First-principles data

Au2P3 (C2/m), at 3 GPa by PET-OMat-S (machine-learned potential) => V/N 19 Å³/atom [experiment: Au2P3 (C2/m) at ambient pressure: volume = 18.77 Å³/atom (diffraction)]
VTi3Si4 (Pmmm, orthorhombic) by r2SCAN+D3(BJ) => V/N 14 Å³/atom
ZrSiC2 (P63mc, hexagonal), -1.5% strain applied along the [0001] axis by HSE06@PBE => calculated electronic band gap 1.6 eV
PbCdSnTe3 (Cm) by PET-OMat-S (machine-learned potential) => lowest q = 0 optical phonon frequency ν_opt (minus sign if imaginary) 23.45 cm⁻¹